At the PBEsol+SOC level, Ga2AlP2As (P3m1) shows a theoretical minimum direct band gap of 1.059 eV.
According to GGA-PBE, Zr4CoSi (P4/mcc, #124) has a maximum spin magnetic moment on a single atom of 0.000 μ_B.
At the Stillinger-Weber (force field) level, Cd6S4TeSe (R3, #146) shows a volume of 26.7 Å3/atom.
At the GGA-PBEsol level, SiGe (P21/m, #11) ((001) in-plane biaxial strain of -1.2%) (remark: doubtful: the gap is so narrow that the bands may be inverted) shows an average electron effective mass of 0.27 m_0.
According to HSE, Sr3MgNb2O9 (P-3m1, #164) has a theoretical minimum direct band gap of 4.435 eV.
At the GGA-PBEsol level, HfTiN2 (P4/mmm) (+0.8% uniaxial strain along [110]) shows a near-Fermi-level density of states (DOS, window half-width ≈ 0.2 eV) of 0.394 states/eV per atom, a mean carrier speed at the Fermi energy of 7.645 10⁵ m/s, an E_strained − E_unstrained of 1.200 meV per atom and a uniaxial tensile stress (negative in compression) of 4.726 GPa.
At the vdW-DF-cx level, Mg2Cd3SeTe4 (R3m, #160) shows a theoretical minimum direct band gap of 0.710 eV.
At the GW (G0W0@PBEsol) level, Al2O3 (Pnnm) shows a theoretical minimum direct band gap of 6.157 eV. In experiments on Al2O3 (hR10, R-3c), the band gap is 8.7 eV (ceramic, >99% purity).
At the PET-OMat-S (machine-learned potential) level, CoCu3AgCd3 (P4mm, #99) (remark: not the ground state) shows a volume of 15.7 Å3/atom.
At the GGA-PBE level, Cu2ScGaO4 (P-3m1, #164) shows a polycrystalline shear modulus in the Voigt-Reuss-Hill approximation of 48.69 GPa, a VRH-averaged elastic modulus E of 130.7 GPa, an elastic tensor component C11 of 198.5 GPa, an elastic tensor component C12 of 73.36 GPa and an elastic tensor component C13 of 93.44 GPa.
According to GGA-PBE, fluorite-type NiSi2 has a volume of 13.5 Å3/atom. As measured, NiSi2 (Fm-3m) has a volume of 13.17 Å³/atom (diffraction).
At the GGA-PBE level, Pb3Zr2TiO9 (Amm2, #38) (P = 2 GPa) (remark: doubtful) shows an average electron effective mass of 1.84 m_0.
According to GFN1-xTB (tight binding), Ge4PbC3 (P3m1, #156) has a lowest zone-center optical phonon frequency (negative if imaginary) of 46.85 cm⁻¹.
At the PBE+D3(BJ) level, InGaS2 (P-6m2) shows a bulk modulus B_0 of 32 GPa.
At the LDA level, Au2Ga2SSe3 (P3m1) shows a volume of 22.2 Å3/atom.
At the LDA level, orthorhombic La2Ti2O7 (Cmc21, #36) (+1.5% shear, axes [001] and [100]) shows a theoretical minimum direct band gap of 2.958 eV. Measurements on unstrained La2Ti2O7 (P21) find an optical gap of 4.0 eV.